{"compound": "InGa₇Te₃Se₅", "space_group": "No. 156", "method": "r²SCAN+D3(BJ)", "lattice constant a [Å]": 3.910, "c-axis lattice parameter [Å]": 33.09}
{"compound": "NbAu₂", "space_group": "No. 191", "system": "Ag replacing Nb, 1 in every 9 substituted", "method": "DFT (r2SCAN)", "lattice constant a [Å]": 4.671, "c-axis lattice parameter [Å]": 2.753, "average of the 14 shortest interatomic distances from the doping site [Å]": 3.010, "volumetric strain based on volume per atom [%]": 0.750}
{"compound": "4Hb-tantalum disulfide", "system": "As replacing S (site 1 of 2), 1 in every 24 substituted", "method": "r²SCAN+D3(BJ)", "lattice constant a [Å]": 3.346, "c-axis lattice parameter [Å]": 23.69, "average of the 3 shortest interatomic distances from the doping site [Å]": 2.559, "volumetric strain based on volume per atom [%]": 0.032}
{"compound": "Mn₃Ga", "space_group": "No. 11", "system": "In replacing Ga, 1 in every 8 substituted", "method": "DFT (PBEsol)", "remark": "doubtful", "lattice constant a [Å]": 5.082, "lattice constant b [Å]": 4.158, "c-axis lattice parameter [Å]": 5.086, "average of the 12 shortest interatomic distances from the doping site [Å]": 2.653, "volumetric strain based on volume per atom [%]": 2.285}
{"compound": "TaVFe", "space_group": "Imma", "method": "DFT (r2SCAN)", "lattice constant a [Å]": 4.847, "lattice constant b [Å]": 5.034, "c-axis lattice parameter [Å]": 6.703, "crystal density [g/cm³]": 11.69, "mean nearest-neighbour distance [Å]": 2.547, "average bond length from V to its 6 closest atoms [Å]": 2.422}
{"compound": "LiNbO3-type ZnGeO3", "space_group": "R3c", "system": "Cu substituting for Zn, 1 in 8", "method": "DFT (r2SCAN)", "lattice constant a [Å]": 5.014, "c-axis lattice parameter [Å]": 13.06, "average of the 3 shortest interatomic distances from the doping site [Å]": 2.009, "volumetric strain based on volume per atom [%]": 0.037}
{"compound": "VTi₃C₃N", "space_group": "No. 160", "system": "O replacing N, 1 in every 4 substituted", "method": "DFT (r2SCAN)", "lattice constant a [Å]": 3.017, "c-axis lattice parameter [Å]": 29.42, "average of the 6 shortest interatomic distances from the doping site [Å]": 2.202, "volumetric strain based on volume per atom [%]": 0.284}
{"compound": "Sr₄BiTe₂Br", "space_group": "No. 139", "method": "hybrid DFT (HSE06)", "lattice constant a [Å]": 6.666, "c-axis lattice parameter [Å]": 13.51, "crystal density [g/cm³]": 4.950, "mean nearest-neighbour distance [Å]": 3.306, "min. internuclear distance [Å]": 3.259}
{"compound": "Ge2STe", "space_group": "R3m", "system": "Bi substituting for Te, 25% Bi", "method": "DFT (PBEsol)", "lattice constant a [Å]": 3.968, "c-axis lattice parameter [Å]": 19.57, "average of the 6 shortest interatomic distances from the doping site [Å]": 2.907, "volumetric strain based on volume per atom [%]": -0.811}
{"compound": "θ-CuGa₂", "system": "Si replacing Ga, 25% Si-doped", "method": "DFT (r2SCAN)", "lattice constant a [Å]": 2.820, "c-axis lattice parameter [Å]": 5.652, "average of the 9 shortest interatomic distances from the doping site [Å]": 2.630, "volumetric strain based on volume per atom [%]": -1.293}
{"compound": "CaCuF5", "space_group": "C2/c", "method": "DFT (r2SCAN)", "remark": "not the ground state", "lattice constant a [Å]": 8.903, "lattice constant b [Å]": 6.404, "c-axis lattice parameter [Å]": 7.473, "β (conventional cell) [deg]": 114.9}
{"compound": "ScTi2Co3", "space_group": "P4/mmm", "system": "Fe substituting for Co (13-fold site), 1 in 12", "method": "DFT (r2SCAN)", "remark": "doubtful", "lattice constant a [Å]": 3.023, "c-axis lattice parameter [Å]": 9.214, "average of the 13 shortest interatomic distances from the doping site [Å]": 2.772, "volumetric strain based on volume per atom [%]": -0.104}
{"compound": "ScOF (scandium oxyfluoride)", "space_group": "No. 92", "system": "Se replacing O, 1 in every 16 substituted", "method": "hybrid DFT (HSE06)", "lattice constant a [Å]": 4.941, "c-axis lattice parameter [Å]": 6.414, "average of the 3 shortest interatomic distances from the doping site [Å]": 2.516, "volumetric strain based on volume per atom [%]": 3.018}
{"compound": "CoNi3Cu4", "space_group": "P-4m2", "method": "DFT (r2SCAN)", "lattice constant a [Å]": 3.559, "c-axis lattice parameter [Å]": 6.973}
{"compound": "Au₃Cu₇Ga₄", "space_group": "No. 2", "method": "DFT (r2SCAN)", "lattice constant a [Å]": 4.083, "lattice constant b [Å]": 6.472, "c-axis lattice parameter [Å]": 8.077}
{"compound": "CoSn₂ (cobalt distannide)", "space_group": "No. 140", "expt.": "a = 6.363, c = 5.456 Å (C16)", "method": "DFT (r2SCAN)", "lattice constant a [Å]": 6.311, "c-axis lattice parameter [Å]": 5.427, "crystal density [g/cm³]": 9.107, "mean nearest-neighbour distance [Å]": 2.714, "min. internuclear distance [Å]": 2.714}
{"compound": "SmCoGa₅", "space_group": "No. 123", "expt.": "a = 4.242, c = 6.856 Å (X-ray powder diffraction)", "method": "DFT (PBEsol)", "remark": "not the ground state", "lattice constant a [Å]": 4.191, "c-axis lattice parameter [Å]": 6.776}
{"compound": "Cs2AuBi", "space_group": "Cmcm", "system": "Te substituting for Bi, 1 in 8", "method": "DFT (r2SCAN)", "lattice constant a [Å]": 11.82, "lattice constant b [Å]": 8.110, "c-axis lattice parameter [Å]": 7.434, "average of the 2 shortest interatomic distances from the doping site [Å]": 2.963, "volumetric strain based on volume per atom [%]": -0.402}
{"compound": "CrIr₃", "space_group": "No. 221", "system": "Al replacing Cr, 1 in every 8 substituted", "method": "DFT (PBEsol)", "lattice constant a [Å]": 3.780, "average of the 12 shortest interatomic distances from the doping site [Å]": 2.707, "volumetric strain based on volume per atom [%]": 0.259}
{"compound": "WO₃ (tungsten trioxide)", "space_group": "No. 185", "method": "hybrid DFT (HSE06)", "lattice constant a [Å]": 7.381, "c-axis lattice parameter [Å]": 7.656}
{"compound": "Nb4MoS10", "space_group": "R3m", "method": "r²SCAN+D3(BJ)", "lattice constant a [Å]": 3.302, "c-axis lattice parameter [Å]": 90.70}
{"compound": "In7As5Sb2", "space_group": "Cm", "method": "DFT (r2SCAN)", "lattice constant a [Å]": 7.640, "lattice constant b [Å]": 4.407, "c-axis lattice parameter [Å]": 25.40}
{"compound": "Ti₂ZnGa₃", "space_group": "No. 10", "method": "DFT (r2SCAN)", "lattice constant a [Å]": 3.792, "lattice constant b [Å]": 3.970, "c-axis lattice parameter [Å]": 6.336, "crystal density [g/cm³]": 6.755, "mean nearest-neighbour distance [Å]": 2.688, "average bond length from Ga to its 12 closest atoms [Å]": 2.782}
{"compound": "Ti₄NbN₄", "space_group": "No. 87", "method": "DFT (r2SCAN)", "lattice constant a [Å]": 6.707, "c-axis lattice parameter [Å]": 4.264, "crystal density [g/cm³]": 5.894, "mean nearest-neighbour distance [Å]": 2.077, "min. internuclear distance [Å]": 2.066}